1. AgCsTeS3 (001) surface (P21/c), 8.2 Å film: HISS+SOC theoretical minimum direct band gap 3.407 eV
2. Cu2O (311) surface (Pn-3m), 6.4 Å film: DFT (r2SCAN) theoretical minimum direct band gap 0.749 eV [expt.: bulk Cu2O (cuprite, Pn-3m): band gap = 2.17 eV]
3. wolframite-type NbInO4: DFT (PBEsol) theoretical minimum direct band gap 3.391 eV
4. Au2Rb2SeTe (Amm2): hybrid DFT (HSE06) (remark: doubtful: the cells may differ in a second way, such as a distortion that only some of them made, so their differences needn't come from the stated change) theoretical minimum direct band gap 2.783 eV
5. Zn5S2Te3 (I-4m2), (100) surface, 4.1 Å film: DFT (PBEsol) theoretical minimum direct band gap 1.643 eV
6. ZrTl2Br6 (R-3): hybrid DFT (HSE06) theoretical minimum direct band gap 3.626 eV
7. beta-SnTe (11-20) surface, 8.9 Å film: DFT (PBEsol) theoretical minimum direct band gap 0.430 eV [expt.: bulk SnTe (Fm-3m): band gap = 0.18 eV]
8. BiLaO4 (001) surface (C2/c), 10.3 Å film: r2SCAN+D3(BJ)-ATM theoretical minimum direct band gap 1.181 eV